First-principles data

Task: estimate the HSEsol result for tetragonal ordered AgCd0.25Zn1.75InTe4 (space group #82).
Answer: volume 31 Å³ per atom

Q: What does r2SCAN+rVV10 give for Y2Zn5Si (space group Cmcm)?
A: The volume is 18 Å³ per atom.

Q: What does r2SCAN meta-GGA give for orthorhombic YMnIr (space group #74)?
A: The volume is 18 Å³ per atom.

Task: estimate the r2SCAN+rVV10 result for tetragonal DyAg16Ga8Al7Te32 (space group #82).
Answer: volume 31 Å³ per atom

Task: estimate the r2SCAN meta-GGA result for tetragonal Ag7Al (space group #123).
Answer: volume 17 Å³ per atom

Task: estimate the r2SCAN meta-GGA result for hexagonal Hf36Al18BN18 (space group #187) (non-spin-polarized).
Answer: volume 16 Å³ per atom

Task: estimate the r2SCAN+rVV10 result for monoclinic ZrCd7Sb16 (space group #5).
Answer: volume 31 Å³ per atom

Task: estimate the r2SCAN+U result for monoclinic ScWO4 (space group #13).
Answer: volume 11 Å³ per atom

Task: estimate the r2SCAN meta-GGA result for Ag2SiTe2Se (space group Cmc21).
Answer: volume 28 Å³ per atom

Q: What does r2SCAN meta-GGA give for scheelite-type PrAsO4?
A: The volume is 13 Å³ per atom.

Task: estimate the r2SCAN+rVV10 result for BaBi2 (space group P21/m).
Answer: volume 37 Å³ per atom

Q: What does r2SCAN meta-GGA give for monoclinic GdWO4Cl (space group #12)?
A: The volume is 18 Å³ per atom.

Q: What does r2SCAN+rVV10 give for tetragonal Sc4GeSe3 (space group #139)?
A: The volume is 20 Å³ per atom.

Q: What does r2SCAN+U give for tetragonal Sr8Fe8O23?
A: The volume is 12 Å³ per atom.
In experiments on it, the volume is 11.79 Å³/atom (diffraction).

Task: estimate the r2SCAN meta-GGA result for tetragonal MgPd14Pt (space group #123).
Answer: volume 15 Å³ per atom

Task: estimate the r2SCAN meta-GGA result for trigonal Fe2Co3Al (space group #164).
Answer: volume 11 Å³ per atom

Q: What does r2SCAN meta-GGA give for orthorhombic MgWO4 (space group #65)?
A: The volume is 11 Å³ per atom.
As measured, MgWO4 (P2/c) has a volume of 10.98 Å³/atom (diffraction).

Q: What does r2SCAN meta-GGA give for trigonal YMg2Si2 (space group #164)?
A: The volume is 23 Å³ per atom.

Q: What does r2SCAN meta-GGA give for monoclinic Y2Ge2O7 (space group #11)?
A: The volume is 14 Å³ per atom.
In the lab, Y2Ge2O7 (P41212) shows a volume of 13.02 Å³/atom (diffraction).

Q: What does optB86b-vdW give for 1T-ZrS2?
A: The volume is 22 Å³ per atom.

Task: estimate the r2SCAN meta-GGA result for tetragonal Mg2Ni4C (space group #139).
Answer: volume 13 Å³ per atom

Q: What does HSE06+D3 give for monoclinic Cu2HgSnTe2Se2 (space group #5)?
A: The volume is 26 Å³ per atom.

Q: What does r2SCAN meta-GGA give for trigonal CaLa2Cu2Pb2As4 (space group #164)?
A: The volume is 25 Å³ per atom.

Task: estimate the r2SCAN+D4 result for orthorhombic BiSbS3 (space group #62).
Answer: volume 25 Å³ per atom